How well do first-principles methods describe γ-P3N5 (Imm2)?

Bulk modulus. Calculations give 146 GPa with r²SCAN, 127 GPa with PBE and 152 GPa with r²SCAN+rVV10. In the lab it is 116 GPa (powder, synchrotron XRD in a diamond anvil cell to 32.6 GPa) and 130.3 GPa (powder, high-pressure XRD).

Volume. Calculations give 9.319 Å³/atom with PBEsol, 9.36 Å³/atom with HSE06, 9.69 Å³/atom with PBE, 9.232 Å³/atom with PBE+D4, 9.22 Å³/atom with PET-OMat-S+D3(BJ) (machine-learned potential), 9.434 Å³/atom with rev-vdW-DF2, 9.265 Å³/atom with rSCAN, 9.24 Å³/atom with r²SCAN+rVV10, 9.187 Å³/atom with SCAN+rVV10, 9.397 Å³/atom with WC, 9.057 Å³/atom with PBEsol+D3(BJ), 9.099 Å³/atom with LDA, 9.37 Å³/atom with r²SCAN and 9.674 Å³/atom with PET-OMat-S (machine-learned potential). Measurements give 9.25 Å³/atom (diffraction).

Density. Calculations give 3.57 g/cm³ with r²SCAN+rVV10, 3.49 g/cm³ with PBE, 3.63 g/cm³ with PBEsol, 3.61 g/cm³ with HSE06, 3.61 g/cm³ with r²SCAN and 3.717 g/cm³ with LDA. Measurements give 3.65 g/cm³ (γ).